Calculated properties

[GW (G₀W₀@PBEsol)] tetragonal Sn₃HfO₈ (space group #121), with the lattice vectors of HfZr₃O₈: calculated direct gap E_g,dir = 3.261 eV
[DFT-LDA] orthorhombic SbAl₃P₃As (space group #25): average DOS within approximately ±0.2 eV of the Fermi level = 0.245 states/eV per atom
[revPBE] P, 2D form, biaxial strain ε_∥ = +0.8%: minimum optical phonon frequency ω_min at the Γ point (imaginary modes negative) = 148.2 1/cm
[WC] NaNbO3 (space group R3c) (remark: doubtful: it includes the strain energy of another functional's geometry): heat of formation = -2.58 eV atom⁻¹; vs observed: NaNbO3 (Pbcm): formation enthalpy = -1315.9 kJ/mol (298 K)
[GGA-PBEsol] tetragonal MgLiSb (space group #129): average DOS within approximately ±0.2 eV of the Fermi level = 0.180 states/eV per atom, G_H = 26.47 GPa, VRH Young's modulus = 65.78 GPa, C11 = 79.86 GPa, C12 = 31.50 GPa, C13 = 22.70 GPa
[MACE-MPA-0 (machine-learned potential)] monoclinic Cu₃AgPt₂ (space group #6): heat of formation = -0.06 eV atom⁻¹
[PET-OMAD-S (machine-learned potential)] trigonal BeCd₂S₂Se (space group #156) (remark: without LO-TO splitting): highest Γ-point phonon frequency = 589 1/cm
[revTPSS] cubic SnAg₂Cu (space group #225): average DOS within approximately ±0.2 eV of the Fermi level = 0.218 states/eV per atom, average band velocity magnitude at E_F = 11.97 10⁵ m/s
[PBE+D3(BJ)] trigonal ordered Ta₀.₅Nb₀.₅S₀.₅Se₁.₅ (space group #156), biaxially strained by -1.5% in the (0001) plane: strain energy per atom = 6.134 meV/atom, mean biaxial stress (tension positive) = -3.075 GPa
[GGA-PBEsol] orthorhombic ordered BaSi₁.₅Ge₀.₅ (space group #44), +3% strain along the [010] axis, no transverse cell relaxation: average nearest-neighbor distance ⟨d_NN⟩ = 2.685 Å, shortest bond length from Si to its first coordination sphere = 2.338 Å, longest Si–X distance (X = first-shell neighbor) = 2.558 Å
[PET-OMat-S (machine-learned potential)] A-La₂O₃: volume = 16.6 Å3/atom; vs observed: La2O3 (Ia-3): volume = 18.62 Å³/atom (diffraction)
[PBE+U] monoclinic Ni₄CoLi₃O₈ (space group #12): largest single-site spin moment (m_max) = 1.710 Bohr magnetons